First-principles data

According to DFT-r2SCAN, Ni$_3$Sn$_2$ (122) in Pnma (spin polarisation off) has an electron work function of 4.60 eV. According to DFT-r2SCAN, Ag$_2$CdSiTeS$_3$ in Cm has a mass density of 4.98 g/cm³, a signed distance to the hull of all other phases (positive above) of 72 meV atom⁻¹ and an atomization energy per atom of 3.28 eV/atom. According to r²SCAN with independent particles and r²SCANh's gap, where absorption reaches 1 per μm, Ag$_2$HgSiSeS$_3$ in Cm (gap: own, wavelength: 589, thickness: 500) (remark: by direct transitions alone, 0.27 eV above the indirect gap) has a photon energy at α = 1 × 10⁴ cm⁻¹ of 1.57 eV. At the DFT-r2SCAN level, Ca3Cu6Ga5 in Immm shows a ΔH$_f$ of -0.33 eV/atom. According to DFT-r2SCAN, Hf$_7$TiO$_{16}$ (11$\bar{3}$) in P$\bar{1}$ has a surface energy of 1.21 J/m². Experimentally, RbClO4 (Pnma) has a formation enthalpy of -437.2 kJ/mol, or -0.7552 eV/atom (298.15 K, evaluated thermochemical table). At the DFT-r2SCAN level, cubic RbClO$_4$ in F$\bar{4}$3m shows a ΔH$_f$ of -0.69 eV/atom. According to DFT-r2SCAN, Li$_2$BeSiO$_4$ in Pc has a highest principal lattice thermal conductivity (LTC) at 300 K from an r2SCAN phonon BTE calculation of 28.26 W/m·K. At the DFT-HSE06 level, Ga$_3$AlSb$_4$ in P$\bar{4}$3m shows a computed minimum direct band gap of 1.09 eV. At the r²SCAN+rVV10 level, Sc$_3$AuO (100) in Imma shows a surface energy of 1.80 J/m². At the AMSET without the carriers' screening of phonons (r²SCAN's bands fitted to HSE06's, with spin-orbit coupling) level, WFeSi in F$\bar{4}$3m shows an n-type carrier mobility at 600 K computed with AMSET of 468 cm²/(V s), a peak n-type thermoelectric power factor S²σ at 600 K from AMSET of 52.3 μW/(cm K²), an n-type Seebeck coefficient S (10¹⁹ cm⁻³, 600 K, AMSET) of -254 μV K⁻¹, a maximum n-type thermoelectric figure of merit at 600 K for an assumed κ$_L$ of 1.37, a second-best-axis μ$_n$ at 600 K computed with AMSET of 468 cm²/(V s) and a polar optical phonon scattering rate of electrons in the pure crystal at 600 K of 18.6 per ps. At the DFT-HSE06 level, LiLa$_3$MnO$_7$ in P2$_1$/m shows a computed band gap E$_g$ of 4.33 eV. According to r²SCANh, LaLuO3 in Pnma has a high-frequency relative permittivity of 4.14, a lowest zone-center optical phonon frequency of 76 1/cm and a highest Γ-point phonon frequency including LO–TO splitting of 640 1/cm. At the DFT-r2SCAN level, ScTi9N10 in P-1 shows an average volume per atom of 9.6 Å^3/atom. According to DFT-r2SCAN, NiAs-type MnAs (20$\bar{2}$1) has a surface energy of 1.19 J/m². When TiO2 (I41/amd) is measured, the density is 3.9 g/cm³ (anatase, theoretical density) and the cohesive energy is 6.5625 eV per atom (anatase, 0 K). At the DFT-r2SCAN level, anatase TiO$_2$ shows a mass density of 3.88 g/cm³, a signed distance to the hull of all other phases (positive above) of -151 meV atom⁻¹ and an atomization energy per atom of 6.78 eV/atom. According to a learned potential, quasi-harmonic to first order, on a structure that the potential relaxed and DFT didn't, LaSc$_3$ZrSe$_8$ in R$\bar{3}$m has a thermal expansion coefficient along the c axis at 300 K from a machine-learned potential of 5.6 10⁻⁶/K. At the DFT-r2SCAN level, ThRu$_3$C in Pm$\bar{3}$m shows a shear modulus of elasticity of 112 GPa and an elastic modulus of 289 GPa. When YFe2 (Fd-3m) is measured, the saturation moment per atom is 0.967 μB (cubic, magnetization). At the DFT-r2SCAN level, C15 YFe$_2$ in Fd$\bar{3}$m shows a magnetization M of 1.23 Bohr magnetons per atom. According to DFT-r2SCAN, Cu$_2$PSe$_4$ in I$\bar{4}$2m has an rms Fermi velocity of 2.14 10⁵ m/s, an intraband plasma frequency for a-axis polarisation of 2.39 eV, a plasma frequency along the b axis of 2.39 eV and an ω$_p$ (E ∥ c) of 2.18 eV. At the r²SCAN+U level, La$_2$MgNiO$_6$ (10$\bar{1}$4) in R$\bar{3}$ (spin polarisation off) shows an ionization energy of 6.36 eV. According to r²SCAN+rVV10, In$_3$GaP$_4$ in P$\bar{4}$3m has an average volume per atom of 24.0 Å^3/atom. At the DFT-r2SCAN level, Tm2Mn3Ge5 in P4/mnc shows a mass density of 8.38 g/cm³, a signed distance to the hull of all other phases (positive above) of 44 meV atom⁻¹ and a Fermi-level density of states of 0.50 per eV per atom. At the r²SCAN+U level, a (010) slab of BiMnO(AsO$_4$) in P$\bar{1}$ shows a surface energy of 0.62 J/m². At the DFT-r2SCAN level, EuCuTeF in P4/nmm (remark: the magnetic order is undecided) shows a magnetization M of 1.75 Bohr magnetons per atom.